Calculated properties

* Hf3ZrN4O2 [Amm2]: HSE06 theoretical band gap 2.9 eV
* Mg8Pt2Ni [C2/m], (110) surface, 4.3 Å film: WC theoretical band gap 0.0 eV
* NiCo2Se4 [C2/m], (010) surface, 3.5 Å film: LDA theoretical band gap 0.0 eV
* PbMgP2 [I-42d]: GW (G0W0@HSE06) theoretical band gap 1.3 eV
* Zn2KRbP2 [P-3m1]: HSE06 theoretical band gap 1.5 eV
* Sc2Pd3Sn2 [R3m]: HISS theoretical band gap 0.0 eV
* La2Fe2CSi2 [C2/m]: HISS theoretical band gap 0.0 eV
* SnLa2O5 [Pbam]: LDA theoretical band gap 2.2 eV
* Co2PdPt3Si6 [Pmm2]: HISS theoretical band gap 0.0 eV
* Pd2LuSi [Pnma], (100) face, film thickness 7.1 Å: r²SCAN theoretical band gap 0.0 eV
* Ir3Ru [R-3m], (11-20) face, film thickness 4.0 Å: TM theoretical band gap 0.0 eV
* In4Se3S [Pm], two-dimensional crystal, 2-layer: HISS theoretical band gap 2.3 eV
* Al5Ni3Pt2 [P2/m], (110) face, film thickness 8.2 Å: PBEsol theoretical band gap 0.0 eV
* Co3Ru2 [C2/m]: PBEsol theoretical band gap 0.0 eV
* Sc2CaO4 [Cmcm]: PBE0-1/3 theoretical band gap 6.1 eV
* AgPdCaSi2 [I-4m2], (100) face, film thickness 10.5 Å: HSE06 theoretical band gap 0.0 eV
* Nb3VO10 [Pm]: DD-r²SCANH theoretical band gap 3.8 eV
* RhSrBaO3 [C2/m], (100) face, film thickness 6.5 Å: HSE06 theoretical band gap 0.0 eV
* SnRhLa [P-62m]: r²SCAN+SOC theoretical band gap 0.0 eV; vs measured: band gap 0 eV (a metal, no gap)
* ThNa2F6 [P-31m], (11-20) face, film thickness 5.6 Å: PBEsol theoretical band gap 6.0 eV
* LaScAgGa, (110) film, about 13 Å thick, with Al for the outermost Ga: r²SCAN theoretical band gap 0.0 eV
* Pd4Te [P-421c], (110) surface, 15.2 Å film: HISS theoretical band gap 0.0 eV
* AgPt3 [R-3m]: v2-sregTM theoretical band gap 0.0 eV
* AlB2-type VB2 [P6/mmm], (10-11) face, film thickness 11.7 Å: mBEEF theoretical band gap 0.0 eV; vs measured: bulk VB2 (P6/mmm): band gap 0 eV (a metal, no gap)
* Ag8Rh [I4/mmm], (001) face, film thickness 8.1 Å: PBEsol theoretical band gap 0.0 eV
* ZnAuNi2 [Pmmn], (100) face, film thickness 6.4 Å: HSE06 theoretical band gap 0.0 eV
* Rh2KP2 [I4/mmm], (100) face, film thickness 7.8 Å: r²SCAN+D3(BJ)-ATM theoretical band gap 0.0 eV
* ZnHg4Se2Te3 [Imm2]: r²SCAN+D3(BJ) theoretical band gap 0.0 eV
* CuLi5O4 [C2/m]: TPSS theoretical band gap 1.2 eV
* V5Cr4Zn [P4/mmm], (110) surface, 8.2 Å film: EV93 theoretical band gap 0.0 eV
* Pd4Pt5Ru [P4/mmm]: HSE06 theoretical band gap 0.0 eV
* MgZr2Ir3 [P4/mmm]: HSE06 theoretical band gap 0.0 eV